DFT results

Mo4 S3 Se1 Te4, neutral missing Mo atom (v_{Mo}) (next to 2 S, 1 Se and 3 Te) in a sheet, 36 atoms/cell by LDA (remark: doubtful: the moment doesn't fit the electron count, so bands are partly filled on this k-mesh) => calculated width of the largest electronic gap close to E_F 0.355 eV, calculated energy gap between occupied and unoccupied states 0.000 eV
Mg1 N4 Si2 Zn1 in P2₁, neutral Si-on-N antisite (Si_{N}) (site 2 of 4), 32 atoms/cell by PBE => calculated width of the largest electronic gap close to E_F 1.891 eV, calculated energy gap between occupied and unoccupied states 0.172 eV
Al1 B7 N8 in Cm, neutral interstitial Li (Liᵢ), 48 atoms/cell by GFN1-xTB (tight binding) => calculated width of the largest electronic gap close to E_F 2.731 eV, calculated energy gap between occupied and unoccupied states 0.000 eV
As1 Ga4 P3 in P3m1, Ge replacing As (Ge_{As}), 1-in-4 replacement by PBE (remark: doubtful: the moment doesn't fit the electron count, so bands are partly filled on this k-mesh) => calculated width of the largest electronic gap close to E_F 0.493 eV, calculated energy gap between occupied and unoccupied states 0.000 eV; vs measured: GaP0.75As0.25 (alloy, F-43m): band gap 2.12 eV (300 K, indirect, single-crystal epitaxial film, optical measurement)
Cd4Se3Te in P3m1 by HSE06 => calculated width of the largest electronic gap close to E_F 0.968 eV, calculated energy gap between occupied and unoccupied states 0.968 eV
lanthanum yttrium tantalum oxide LaYTa₂O₈ in C2, Mo replacing Ta (Mo_{Ta}) (site 2 of 2), 1-in-8 replacement by B3LYP (remark: doubtful) => calculated width of the largest electronic gap close to E_F 2.478 eV
Cs2PbO3 in Cmc21, Sn substituting for Pb, 1 in 6 by HSE06@PBE => calculated width of the largest electronic gap close to E_F 3.108 eV, calculated energy gap between occupied and unoccupied states 3.108 eV
cubic LiI, Br replacing I (Br_{I}), 1-in-16 replacement by rev-vdW-DF2 => calculated width of the largest electronic gap close to E_F 4.198 eV, calculated energy gap between occupied and unoccupied states 4.198 eV; vs measured: undoped LiI (Fm-3m): band gap 5.9 eV
scandium indium aluminum nitride Sc₃In₃AlN₇ in Cm, neutral missing N atom (v_{N}) (next to 2 Al, 3 In and 1 Sc), 28 atoms/cell by PBEsol => calculated width of the largest electronic gap close to E_F 0.671 eV, calculated energy gap between occupied and unoccupied states 0.000 eV
Rb2MoAgCl6 in Fm-3m by PBEsol => calculated width of the largest electronic gap close to E_F 0.757 eV, calculated energy gap between occupied and unoccupied states 0.757 eV
orthorhombic HgO by HSE06@PBE => calculated width of the largest electronic gap close to E_F 2.377 eV, calculated energy gap between occupied and unoccupied states 2.377 eV; vs measured: band gap 2.2 eV
wurtzite ZnO in P63mc, N substituting for O, 1 in 18 by PBE+D3 => calculated width of the largest electronic gap close to E_F 0.630 eV, calculated energy gap between occupied and unoccupied states 0.000 eV; vs measured: undoped ZnO (wurtzite, P63mc): band gap 3.37 eV
C1 Ga2 S1 in Cm, +3.6% biaxial strain in the (101̄0) plane, indexed on the ordered cell by HSE06@PBE => calculated width of the largest electronic gap close to E_F 1.698 eV, calculated energy gap between occupied and unoccupied states 1.698 eV
hafnium tin sulfide Hf₂SnS₆, neutral Sn-on-S antisite (Sn_{S}) (next to 2 Hf and 1 Sn) in a sheet, 27 atoms/cell by LAK => calculated width of the largest electronic gap close to E_F 0.557 eV
CdMn3Se4 in P3m1, under +2.4% of biaxial strain in the (0001) plane by PBEsol0 => calculated width of the largest electronic gap close to E_F 2.165 eV, calculated energy gap between occupied and unoccupied states 2.165 eV, maximum local spin moment 4.543 μ_B
hexagonal GaN, Al replacing Ga (Al_{Ga}), 1-in-18 replacement by LAK => calculated width of the largest electronic gap close to E_F 2.878 eV, calculated energy gap between occupied and unoccupied states 2.878 eV; vs measured: undoped GaN (hexagonal, P63mc): band gap 3.4 eV
wolframite-type ZnWO₄, N replacing O (N_{O}) (3-fold site), x_N = 12.5% by B3LYP (remark: doubtful) => calculated width of the largest electronic gap close to E_F 2.326 eV
NaCl-type NaBr by AM05 => calculated width of the largest electronic gap close to E_F 4.232 eV, calculated energy gap between occupied and unoccupied states 4.232 eV; vs measured: band gap 7.7 eV (single crystal)
Bi1 Sb1 Sn1 Te4 in R3m by r2SCAN => calculated width of the largest electronic gap close to E_F 0.411 eV, calculated energy gap between occupied and unoccupied states 0.411 eV
InAlP2 in P3m1, Ga substituting for Al, 1 in 9 by PBEsol => calculated width of the largest electronic gap close to E_F 1.262 eV, calculated energy gap between occupied and unoccupied states 1.262 eV; vs measured: Al0.5In0.5P (alloy, F-43m): smallest direct gap 2.69 eV (film, 5 K)
GeSi2N4 in Pm, O substituting for N (site 5 of 8), 1 in 16 by PBE => calculated width of the largest electronic gap close to E_F 3.115 eV, calculated energy gap between occupied and unoccupied states 0.000 eV
potassium palladium oxide KPd₂O₃ in R3̄m, neutral missing O atom (v_{O}), 24 atoms/cell by r2SCAN => calculated width of the largest electronic gap close to E_F 0.221 eV, calculated energy gap between occupied and unoccupied states 0.221 eV
C1 Ge1 Si1 Sn1 in P3m1 by PBE0 => calculated width of the largest electronic gap close to E_F 0.715 eV, calculated energy gap between occupied and unoccupied states 0.715 eV
lanthanum yttrium aluminum oxide LaYAl₂O₆ in R32 by HSE06@PBE => calculated width of the largest electronic gap close to E_F 6.679 eV, calculated energy gap between occupied and unoccupied states 6.679 eV
Mg2ZnO3 in P-1 by HSE06@PBE => calculated width of the largest electronic gap close to E_F 4.497 eV, calculated energy gap between occupied and unoccupied states 4.497 eV
In2GeSiO7 in Cm, N substituting for O (site 1 of 5), 1 in 21 by HSE06@PBE => calculated width of the largest electronic gap close to E_F 2.926 eV, calculated energy gap between occupied and unoccupied states 2.926 eV, total magnetic moment per cell 1 μ_B
B1 Be2 F2 O3 Rb1 in R32, neutral missing Be atom (v_{Be}), 36 atoms/cell by PBE => calculated width of the largest electronic gap close to E_F 5.488 eV, calculated energy gap between occupied and unoccupied states 0.059 eV; vs measured: undoped B1 Be2 F2 O3 Rb1 (R32): optical gap 8.18 eV (UV absorption edge)
indium gallium nitride In₃Ga₂N₅ in Cm by HSE06@PBE => calculated width of the largest electronic gap close to E_F 1.123 eV, calculated energy gap between occupied and unoccupied states 1.123 eV
hafnium titanium oxide HfTi₃O₈ in Cmmm by r2SCANh => calculated width of the largest electronic gap close to E_F 3.226 eV, calculated energy gap between occupied and unoccupied states 3.226 eV
indium gallium aluminum oxide InGa₂AlO₆ in Cm, neutral missing O atom (v_{O}) (next to 2 Al), 30 atoms/cell by PBE => calculated width of the largest electronic gap close to E_F 2.072 eV, calculated energy gap between occupied and unoccupied states 2.072 eV
Ge3 N8 Si3 in R3, C replacing N (C_{N}) (next to 3 Si), 1-in-16 replacement by PBEsol => calculated width of the largest electronic gap close to E_F 1.200 eV, calculated energy gap between occupied and unoccupied states 0.790 eV
tungsten molybdenum selenide WMo₃Se₈ in P6̄m2 by HSE06@PBE => calculated width of the largest electronic gap close to E_F 1.329 eV, calculated energy gap between occupied and unoccupied states 1.329 eV